Cs2KI3(11-20) (#164) (10.5 Å slab) was studied in r2SCAN, where its calculated smallest direct gap equals 4.166 eV.

ordered Mg0.25Cd0.75S0.75Se0.25(010) (#8) (6.2 Å slab) was studied in HSE06, where its calculated smallest direct gap equals 2.936 eV.

Within HSE12, the (11-20) surface of Ce2N2Se (P-3m1) (7.8 Å film) is found to have a calculated smallest direct gap of 2.562 eV.

Within HSE06, the (001) surface of Rb2AgPS4 (P-1) (10.1 Å film) is found to have a calculated smallest direct gap of 3.455 eV. Experiment gives bulk Rb2AgPS4 (P-1) a band gap of 2.6 eV (298 K, diffuse reflectance).

Within HSE06, BaZnP(110) (#12) (11.7 Å slab) is found to have a calculated smallest direct gap of 0.933 eV.

KLiZnTe2 (#12) was studied in N12-SX, where its calculated smallest direct gap equals 2.381 eV.

In2B2PAs3(010) (#8) (7.5 Å slab) was studied in PBEsol, where its calculated smallest direct gap equals 0.318 eV.

Within HSE06+D3, H2HgNCl (#51) is found to have a calculated smallest direct gap of 3.973 eV.

Li2NiO3 (#12) was studied in PBEsol, where its calculated smallest direct gap equals 1.143 eV.

Ga2GeTe(110) (#122) (8.4 Å slab) was studied in LDA, where its calculated smallest direct gap equals 0.909 eV.

The (100) surface of Ga5P2AsSb2 (Imm2) (8.1 Å film) was studied in HSE06, where its calculated smallest direct gap equals 1.200 eV.

Li2Ba2ThS5(100) (#12) (12.0 Å slab) was studied in HSE06, where its calculated smallest direct gap equals 2.920 eV.